Calculated properties

We ran r²SCAN on Ca2Pd2Cd (Immm) and found that its cell parameter a is 4.471 angstrom, its b is 5.887 angstrom, its c-axis lattice parameter is 8.596 angstrom, its D_calc is 5.951 g/cc and its average nearest-neighbor distance ⟨dNN⟩ is 2.841 angstrom. When it is measured, a = 4.446, b = 5.902, c = 8.631 Å (Guinier powder X-ray diffraction, on the paper's own axes).
When rhombohedral Sc3YO6 (R-3, No. 148) is calculated with r²SCAN, the cell parameter a is 5.544 angstrom, the c-axis lattice parameter is 14.82 angstrom, the D_calc is 4.038 g/cc and the average nearest-neighbor distance ⟨dNN⟩ is 2.080 angstrom.
When tetragonal SnIn2S (I-42d, No. 122) ((001) plane strained biaxially by -0.75%) is calculated with r²SCAN, the cell parameter a is 6.188 angstrom, the c-axis lattice parameter is 12.89 angstrom, the D_calc is 5.118 g/cc, the average nearest-neighbor distance ⟨dNN⟩ is 2.689 angstrom, the shortest S–neighbor distance in the first coordination shell is 2.660 angstrom and the longest S–X distance (X = first-shell neighbor) is 2.660 angstrom.
We ran r²SCAN on trigonal Al2ScN3 (P3m1, No. 156) (at 4 GPa) and found that its cell parameter a is 3.171 angstrom, its c-axis lattice parameter is 7.919 angstrom, its D_calc is 3.394 g/cc, its average nearest-neighbor distance ⟨dNN⟩ is 1.909 angstrom, its shortest N–neighbor distance in the first coordination shell is 1.873 angstrom and its longest N–X distance (X = first-shell neighbor) is 2.131 angstrom.
We ran r²SCAN+rVV10 on monoclinic GaGeTe (C2/m, No. 12) and found that its cell parameter a is 7.016 angstrom, its b is 4.051 angstrom, its c-axis lattice parameter is 11.91 angstrom, its D_calc is 5.400 g/cc, its average nearest-neighbor distance ⟨dNN⟩ is 2.502 angstrom and its interaxial angle β in the conventional cell is 101.3 °. Experimentally, GaGeTe (rhombohedral, R-3m) has a density of 5.3 g/cm³ (directly measured, below X-ray density).
We ran HSE on K2NiF4-type ZnRb2F4 and found that its cell parameter a is 4.172 angstrom, its c-axis lattice parameter is 13.78 angstrom, its D_calc is 4.325 g/cc and its average nearest-neighbor distance ⟨dNN⟩ is 2.278 angstrom. Measurements on it find a = 4.104, c = 13.28 Å (K2NiF4 type).
When rhombohedral Bi2O3 (R-3c, No. 167) is calculated with HSE, the cell parameter a is 6.368 angstrom, the c-axis lattice parameter is 13.90 angstrom, the D_calc is 9.508 g/cc and the average nearest-neighbor distance ⟨dNN⟩ is 2.228 angstrom. In experiments on Bi2O3 (α (bismite), P21/c), the density is 9.371 g/cm³ (298 K, X-ray density).
We ran HSE on cubic LiCsSO4 (F-43m, No. 216) and found that its cell parameter a is 7.810 angstrom, its D_calc is 3.290 g/cc and its average nearest-neighbor distance ⟨dNN⟩ is 1.790 angstrom.
We ran r²SCAN on monoclinic ordered In0.8Al0.2Sb0.6P0.4 (Cm, No. 8) ((001) plane strained biaxially by +1%) and found that its cell parameter a is 22.94 angstrom, its b is 4.445 angstrom, its c-axis lattice parameter is 6.147 angstrom, its D_calc is 5.022 g/cc, its average nearest-neighbor distance ⟨dNN⟩ is 2.591 angstrom and its shortest Al–neighbor distance in the first coordination shell is 2.377 angstrom.
When Ti2Rh6B (Fm-3m) is calculated with r²SCAN, the cell parameter a is 7.835 angstrom, the D_calc is 9.997 g/cc and the average nearest-neighbor distance ⟨dNN⟩ is 2.189 angstrom. In the lab, it shows a = 7.819 Å (298 K).
When monoclinic PtSBr2 (P21/m, No. 11) ((100) plane strained biaxially by -2%) is calculated with r²SCAN+rVV10, the cell parameter a is 7.733 angstrom, the b is 3.423 angstrom, the c-axis lattice parameter is 7.471 angstrom, the D_calc is 6.589 g/cc, the average nearest-neighbor distance ⟨dNN⟩ is 2.328 angstrom and the shortest Pt–neighbor distance in the first coordination shell is 2.271 angstrom.
When monoclinic ordered ZnSnAs1.5Sb0.5 (C2, No. 5) is calculated with GGA-PBEsol, the cell parameter a is 13.33 angstrom, the b is 5.948 angstrom, the c-axis lattice parameter is 5.952 angstrom, the D_calc is 5.614 g/cc, the average nearest-neighbor distance ⟨dNN⟩ is 2.514 angstrom and the interaxial angle β in the conventional cell is 116.4 °.
We ran HSE on rock-salt GaN and found that its cell parameter a is 4.209 angstrom, its D_calc is 7.458 g/cc, its average nearest-neighbor distance ⟨dNN⟩ is 2.105 angstrom, its shortest Ga–neighbor distance in the first coordination shell is 2.105 angstrom and its longest Ga–X distance (X = first-shell neighbor) is 2.105 angstrom. In the lab, GaN (P63mc) shows a density of 6.1 g/cm³ (298 K).
We ran r²SCAN on Mg4TaNbN6 (Cm) (at 7.5 GPa) and found that its cell parameter a is 6.325 angstrom, its b is 10.38 angstrom, its c-axis lattice parameter is 4.279 angstrom, its D_calc is 5.379 g/cc, its average nearest-neighbor distance ⟨dNN⟩ is 1.985 angstrom and its shortest Nb–neighbor distance in the first coordination shell is 1.901 angstrom.
When rhombohedral SnPb3O6 (R-3, No. 148) (at 3 GPa) is calculated with HSE, the cell parameter a is 5.865 angstrom, the c-axis lattice parameter is 14.05 angstrom, the D_calc is 9.957 g/cc, the average nearest-neighbor distance ⟨dNN⟩ is 2.158 angstrom, the shortest Pb–neighbor distance in the first coordination shell is 2.150 angstrom and the longest Pb–X distance (X = first-shell neighbor) is 2.656 angstrom.
We ran r²SCAN on HfIr2Zn (P4/mmm) and found that its cell parameter a is 4.186 angstrom, its c-axis lattice parameter is 3.495 angstrom, its D_calc is 17.04 g/cc and its average nearest-neighbor distance ⟨dNN⟩ is 2.727 angstrom.
When hexagonal InKO2 (P63/mmc, No. 194) is calculated with r²SCAN, the cell parameter a is 3.305 angstrom, the c-axis lattice parameter is 12.23 angstrom, the D_calc is 5.337 g/cc and the average nearest-neighbor distance ⟨dNN⟩ is 2.343 angstrom.
We ran r²SCAN on trigonal ZnSr2BaSi2O8 (P-3m1, No. 164) ((11-20) plane strained biaxially by -0.75%) and found that its cell parameter a is 5.484 angstrom, its c-axis lattice parameter is 6.977 angstrom, its D_calc is 5.104 g/cc, its average nearest-neighbor distance ⟨dNN⟩ is 1.844 angstrom, its shortest O–neighbor distance in the first coordination shell is 1.597 angstrom and its longest O–X distance (X = first-shell neighbor) is 1.642 angstrom.
We ran r²SCAN on hexagonal ordered InGa0.5Al0.5O3 (P-6m2, No. 187) (at 20 GPa) and found that its cell parameter a is 3.205 angstrom, its c-axis lattice parameter is 11.64 angstrom, its D_calc is 6.773 g/cc, its average nearest-neighbor distance ⟨dNN⟩ is 1.907 angstrom, its shortest O–neighbor distance in the first coordination shell is 1.813 angstrom and its longest O–X distance (X = first-shell neighbor) is 2.126 angstrom.
When rhombohedral ZrCaN2 (R-3m, No. 166) (at 12 GPa) is calculated with r²SCAN, the cell parameter a is 3.251 angstrom, the c-axis lattice parameter is 16.45 angstrom, the D_calc is 5.270 g/cc, the average nearest-neighbor distance ⟨dNN⟩ is 2.277 angstrom, the shortest N–neighbor distance in the first coordination shell is 2.224 angstrom and the longest N–X distance (X = first-shell neighbor) is 2.434 angstrom.
When monoclinic Ni2FeTe4 (C2/m, No. 12) (at 5 GPa) is calculated with r²SCAN, the cell parameter a is 12.22 angstrom, the b is 3.847 angstrom, the c-axis lattice parameter is 6.540 angstrom, the D_calc is 8.556 g/cc, the average nearest-neighbor distance ⟨dNN⟩ is 2.534 angstrom and the shortest Te–neighbor distance in the first coordination shell is 2.523 angstrom.
When SrCaN4 (C2) is calculated with r²SCAN, the cell parameter a is 6.452 angstrom, the b is 4.029 angstrom, the c-axis lattice parameter is 6.670 angstrom, the D_calc is 3.624 g/cc, the average nearest-neighbor distance ⟨dNN⟩ is 1.616 angstrom and the interaxial angle β in the conventional cell is 103.8 °.
We ran r²SCAN on Ag3GeS4 (I-42m) and found that its cell parameter a is 5.658 angstrom, its c-axis lattice parameter is 11.18 angstrom, its D_calc is 4.865 g/cc and its average nearest-neighbor distance ⟨dNN⟩ is 2.339 angstrom.
When double perovskite Sr2AlTaO6 (Fm-3m) (at 10 GPa) is calculated with HSE, the cell parameter a is 7.661 angstrom, the D_calc is 7.077 g/cc, the average nearest-neighbor distance ⟨dNN⟩ is 2.050 angstrom, the shortest Sr–neighbor distance in the first coordination shell is 2.709 angstrom, the longest Sr–X distance (X = first-shell neighbor) is 2.709 angstrom and the volume strain εV is -4.674 %. Experiment gives Sr2AlTaO6 (Fm-3m) at ambient pressure a = 7.795 Å (polycrystal).
We ran r²SCAN on YFe2Si2 (I4/mmm) and found that its cell parameter a is 3.955 angstrom, its c-axis lattice parameter is 9.430 angstrom, its D_calc is 5.781 g/cc and its average nearest-neighbor distance ⟨dNN⟩ is 2.411 angstrom. Experimentally, it has a = 3.907, c = 9.927 Å (ThCr2Si2 type).
When rhombohedral Al4In3As7 (R3m, No. 160) is calculated with HSE, the cell parameter a is 4.144 angstrom, the c-axis lattice parameter is 71.18 angstrom, the D_calc is 4.597 g/cc and the average nearest-neighbor distance ⟨dNN⟩ is 2.494 angstrom.
We ran r²SCAN on monoclinic NiMg5O6 (C2/m, No. 12) and found that its cell parameter a is 5.140 angstrom, its b is 8.901 angstrom, its c-axis lattice parameter is 5.138 angstrom, its D_calc is 4.139 g/cc, its average nearest-neighbor distance ⟨dNN⟩ is 2.094 angstrom and its interaxial angle β in the conventional cell is 109.5 °.
When monoclinic CH5NO2 (Pc, No. 7) (at 2 GPa) is calculated with r²SCAN+D3(BJ), the cell parameter a is 3.418 angstrom, the b is 4.557 angstrom, the c-axis lattice parameter is 8.877 angstrom, the D_calc is 1.515 g/cc, the average nearest-neighbor distance ⟨dNN⟩ is 1.099 angstrom and the shortest C–neighbor distance in the first coordination shell is 1.106 angstrom. As measured, CH5NO2 (Pc) has a = 3.775, b = 4.674, c = 9.095 Å (single crystal, 200 K, single-crystal X-ray diffraction, on the paper's own axes).
When half-Heusler PtHfGe is calculated with r²SCAN, the cell parameter a is 6.138 angstrom, the D_calc is 12.82 g/cc, the average nearest-neighbor distance ⟨dNN⟩ is 2.658 angstrom, the shortest Pt–neighbor distance in the first coordination shell is 2.658 angstrom and the longest Pt–X distance (X = first-shell neighbor) is 2.658 angstrom.
When BaTiF6 (R-3m) is calculated with r²SCAN, the cell parameter a is 7.407 angstrom, the c-axis lattice parameter is 7.223 angstrom, the D_calc is 4.342 g/cc, the average nearest-neighbor distance ⟨dNN⟩ is 1.985 angstrom, the shortest Ti–neighbor distance in the first coordination shell is 1.871 angstrom and the longest Ti–X distance (X = first-shell neighbor) is 1.871 angstrom. In the lab, it shows a = 7.368, c = 7.252 Å (single crystal, single-crystal X-ray diffraction).
We ran r²SCAN on tetragonal ordered Mg0.6Zn0.4Se (I-4m2, No. 119) (uniaxial [110] strain of +3%) and found that its cell parameter a is 4.152 angstrom, its c-axis lattice parameter is 29.00 angstrom, its D_calc is 3.979 g/cc, its average nearest-neighbor distance ⟨dNN⟩ is 2.524 angstrom, its shortest Se–neighbor distance in the first coordination shell is 2.480 angstrom and its longest Se–X distance (X = first-shell neighbor) is 2.569 angstrom.
When hexagonal Ni5Ta (P-62m, No. 189) (uniaxial [0001] strain of -4.5%) is calculated with r²SCAN, the cell parameter a is 4.495 angstrom, the c-axis lattice parameter is 3.875 angstrom, the D_calc is 11.62 g/cc, the average nearest-neighbor distance ⟨dNN⟩ is 2.432 angstrom, the shortest Ni–neighbor distance in the first coordination shell is 2.412 angstrom and the longest Ni–X distance (X = first-shell neighbor) is 2.828 angstrom.